Calculated properties

* FeRh3Al2 (space group P4/mmm), uniaxial [100] strain of +3%, laterally clamped: DFT (PBEsol) (remark: without LO-TO splitting) highest-frequency Γ mode without LO–TO splitting 360 cm⁻¹
* ZnGeN2 (space group R-3m): DFT (PBEsol) (remark: without LO-TO splitting) highest-frequency Γ mode without LO–TO splitting 628 cm⁻¹; vs lab value: ZnGeN2 (Pna21): highest zone-centre phonon 785.9 cm⁻¹ (single crystal, polarized micro-Raman)
* Sr5CaO6 (space group C2/m): PBEsol+D3 (remark: doubtful: it includes the strain energy of another functional's geometry) E_f -2.89 eV/atom
* InGaS3 (space group Cmc21), -3% uniaxial deformation along [100]: r2SCAN+D3(BJ) lowest optical phonon frequency at Γ (imaginary shown as negative) 41.68 cm⁻¹